| formula | symmetry | case | measured | theory | result |
|---|---|---|---|---|---|
| gamma-Ge₃N₄ | Fd3̄m | - | refractive index 2.4 (Brillouin scattering combined with laser ultrasonics) | GGA-PBEsol | lowest zone-centre optic mode frequency (negative when imaginary) 150.0 cm^-1; relative permittivity εr (electronic contribution, averaged over directions) 6.861; n∞ (orientational average) 2.619; linear birefringence (e-ray index minus o-ray index) 0.000 |
| rhombohedral VNbTi₂N₄ | R3m | biaxial ε∥ = -3%, (101̄0) plane | - | MACE-MPA-0 (machine-learned potential) | strain energy Es 22.45 meV per atom; average in-plane stress (tensile positive) -13.02 GPa |
| orthorhombic Re₂Gd₄ErC₇ | Cmmm | - | - | PBE+U | formation enthalpy -0.29 eV atom⁻¹ |
| orthorhombic In₄PBi₃ | Amm2 | uniaxial [010] strain of -0.5% | - | GGA-PBE | electronic density of states near the Fermi level (within about 0.2 eV) 0.421 states/eV per atom |